First-principles data

formula & symmetry & theory & result & experiment \\
\hline
Rb3W2Br9 & R3m & r2SCAN+rVV10 & theoretical density 5.20 g/cm^3; ΔE vs. competing phases 24 meV/atom; atomization energy per atom 3.52 eV per atom & - \\
Y2PdSi3 & P6/mmm & r2SCAN & magnetic moment 0.00 μB per atom & - \\
SrAu2In & Cmcm & PBE & theoretical density 9.94 g/cm^3; ΔE vs. competing phases 51 meV/atom; atomization energy per atom 3.08 eV per atom; density of states at the Fermi energy 0.52 per eV per atom & - \\
MnFeGaO4 & Imma & r2SCAN+U & ΔE_f -1.95 eV per atom & - \\
Sm2MgPt2 & P4/mbm & r2SCAN & cell volume per atom 22.9 Å³ per atom & - \\
K2ZrF6 & C2/c & PBE & ΔE_f -3.39 eV per atom & - \\
LuFe2Co3 & P6/mmm & r2SCAN & theoretical density 9.30 g/cm^3; ΔE vs. competing phases 48 meV/atom; atomization energy per atom 4.81 eV per atom; density of states at the Fermi energy 0.48 per eV per atom & - \\
AlP & R3m & r2SCAN & theoretical density 2.34 g/cm^3; ΔE vs. competing phases -584 meV/atom; atomization energy per atom 4.23 eV per atom & AlP (F-43m): density = 2.42 g/cm³; AlP (zincblende, F-43m): cohesive energy = 4.21 eV per atom \\
Cs2KGdH6 & Fm-3m & PBE & calculated smallest direct gap 2.16 eV & - \\
Bi2GeO5 & Cmc21 & r2SCAN & r2SCAN high-frequency relative permittivity 4.83 & - \\
K3P & P63/mmc & r2SCAN & theoretical density 1.76 g/cm^3; ΔE vs. competing phases -47 meV/atom; atomization energy per atom 1.84 eV per atom & - \\
Cs3AgPt2Te4 & C2/m & r2SCAN & K_0 27 GPa & - \\
ZrPtCuIn & F-43m & r2SCAN & ΔE_f -0.67 eV per atom & - \\
hexagonal K3Bi & P63/mmc & HSE06 & calculated smallest direct gap 0.54 eV & - \\
Eu(OH)3 & P-1 & the free ion's multiplets & effective paramagnetic moment μ_eff of the isolated f-electron ion at 300 K 3.1 Bohr magnetons & - \\
NiMnF4 & P2 & r2SCAN+U & ΔE_f -2.56 eV per atom & - \\
Gd2CSe & P63/mmc & PBE & ΔE_f -1.10 eV per atom & - \\
LuB3O6 & Pca21 & r2SCAN & cell volume per atom 8.3 Å³ per atom & - \\
SrCaPb & P4/nmm & r2SCAN & calculated band gap 0.80 eV & - \\
Tl2HgSb2Te5 & Cm & r2SCAN+rVV10 & theoretical density 7.34 g/cm^3; ΔE vs. competing phases 18 meV/atom; atomization energy per atom 2.56 eV per atom & - \\
ScCoAl5 & P4/mmm & r2SCAN & cell volume per atom 15.9 Å³ per atom & - \\
LaFePd4 & Cmmm & PBE & cell volume per atom 18.4 Å³ per atom & - \\
Gd2O3 & Pnma & PBE & cell volume per atom 13.8 Å³ per atom & Gd2O3 (Ia-3): volume = 15.70 Å³/atom (diffraction) \\
LiMgRhAu & F-43m & r2SCAN & theoretical density 9.48 g/cm^3; ΔE vs. competing phases 57 meV/atom; atomization energy per atom 3.48 eV per atom; density of states at the Fermi energy 0.23 per eV per atom & - \\